Simulation summary

* AgGaGeSe₄ (I4̄), +2.4% uniaxial strain along [100], other dimensions held: HSE calculated lowest direct bandgap 2.186 eV, ΔE vs. the undeformed cell 2.174 meV per atom, stress along the uniaxial loading direction (positive for tension) 1.105 GPa; vs experiment: unstrained Ag0.5Ga0.5Ge0.5Se2 (alloy, I-42d): band gap = 1.86 eV
* Ba₃Ti₂O₇ (Fmm2), at 2.5 GPa: GGA-PBEsol calculated lowest direct bandgap 2.121 eV